AgBiO2 (C2/m), -1.2% uniaxial strain along [001] | PET-OMat-S (machine-learned potential) | mean atomic volume 18.9 Å³/atom
WTi2 intermetallic (I4/mmm), +1.5% biaxial strain in the (001) plane | EAM (force field) | mean atomic volume 17.1 Å³/atom
zirconium titanium palladium silicide (ZrTiPd2Si4) (Pm) | r2SCAN meta-GGA | mean atomic volume 15.7 Å³/atom
RhO2 (rhodium dioxide) (I41/amd) | DFT (PBEsol) | mean atomic volume 11.8 Å³/atom
ScInS2Te (Imm2) | r2SCAN meta-GGA | mean atomic volume 32.5 Å³/atom
Li5F3Cl2 (R-3m), at 3 GPa | MACE-MPA-0 (machine-learned potential) | mean atomic volume 11.4 Å³/atom
lutetium osmium boride (LuOs3B2) (P6/mmm), -0.8% biaxial strain in the (10-10) plane | DFT (PBE) | mean atomic volume 13.1 Å³/atom [experiment: unstrained LuOs3B2 (P6/mmm): volume 13.16 Å³/atom (diffraction)]
gallium aluminum nitride (Ga3AlN4) (Pmm2) | DFT (PBEsol) | mean atomic volume 11.1 Å³/atom
AgInB4C4 (P2/m) | DFT (PBE) | mean atomic volume 11.4 Å³/atom
Cr3Ir (Pm-3n), +1.6% uniaxial strain along [110] | r2SCAN meta-GGA | mean atomic volume 12.3 Å³/atom [experiment: unstrained Cr3Ir (Pm-3n): volume 12.71 Å³/atom (diffraction)]
Li2AsCl (P-6m2), at 8 GPa | DFT (PBEsol) | mean atomic volume 15.1 Å³/atom
Co2AlPb2 intermetallic (P-3m1) | EAM (force field) | mean atomic volume 21.7 Å³/atom